Calculated properties

Q: What does AM05 give for Pd (Fm-3m)?
A: The density of states within about 0.2 eV of the Fermi energy is 2.286 states/eV per atom, the mean carrier speed at the Fermi energy is 2.665 10⁵ m/s, the orientationally averaged unscreened plasma frequency is 6.948 eV and the orientation-averaged ρλ product is 4.375 10⁻¹⁶ Ω m².
Measurements on Pd (Fm-3m) find a plasma energy of 6.5 eV (crystalline, Drude range up to 0.16 eV, damping 0.16 eV, optical).

Q: What does SevenNet-l3i5 (machine-learned potential) give for TiPdSi4 (Amm2)?
A: The volume is 14.6 Å3/atom.

Q: What does DFT (LDA) give for monoclinic NaZnO₄ (P2/m) (+1.5% [010] uniaxial strain)?
A: The density of states within about 0.2 eV of the Fermi energy is 0.733 states/eV per atom, the strain energy is 0.732 meV atom⁻¹ and the σ_uniaxial (tensile > 0) is 1.128 GPa.

Q: What does DFT (PBEsol) give for In2Ga3AlSb6 (P3m1) (remark: doubtful: it includes the strain energy of another functional's geometry)?
A: The E_f is -0.07 eV atom⁻¹.

Task: estimate the PET-OMAD-S (machine-learned potential) result for tetragonal Ta₅NbSb₂ (P4̄m2) (biaxially strained by -2% in the (001) plane).
Answer: volume 17.5 Å3/atom

Task: estimate the revPBE result for ε-FeSi (+2.4% [001] uniaxial strain).
Answer: lowest optical phonon frequency at Γ (imaginary shown as negative) 208.4 cm-1

Q: What does DFT (r2SCAN) give for cubic Hg₂O (Pn3̄m) (P = 1.5 GPa)?
A: The volume is 22.7 Å3/atom.

Task: estimate the PET-OMAD-S (machine-learned potential) result for BiSe3 (R3m).
Answer: volume 24.8 Å3/atom

Task: estimate the DFT (PBE) result for orthorhombic ZnSnPAs (Pmm2) (+1% [010] uniaxial strain) (remark: without LO-TO splitting).
Answer: ω_max(Γ) 298 cm-1

Task: estimate the DFT (PBE) result for tetragonal Rb₂CuBiCl₆ (P4/mmm).
Answer: E_f -1.24 eV atom⁻¹

Q: What does SevenNet-0 (machine-learned potential) give for tetragonal BaSrRuO₄ (I4mm) (biaxially strained by -3% in the (001) plane)?
A: The volume is 14.5 Å3/atom.

Task: estimate the DFT (PBE) result for orthorhombic Al₃PAs₂ (C222).
Answer: volume 22.7 Å3/atom

Task: estimate the SevenNet-0 (machine-learned potential) result for Pt4Ge3Si3 (Pm).
Answer: lowest optical phonon frequency at Γ (imaginary shown as negative) 31.09 cm-1

Task: estimate the DFT (PBE) result for NaLiClBr (R3m) (at 1.5 GPa).
Answer: dilatation ΔV/V -5.256 %

Task: estimate the r2SCAN+D3(BJ) result for trigonal Hf₂Se₃Te (P3̄m1).
Answer: calculated electronic band gap 0.00 eV

Task: estimate the PET-OMat-S (machine-learned potential) result for rammelsbergite (NiAs₂).
Answer: volume 16.6 Å3/atom
Experimentally, it has a volume of 16.29 Å³/atom (diffraction).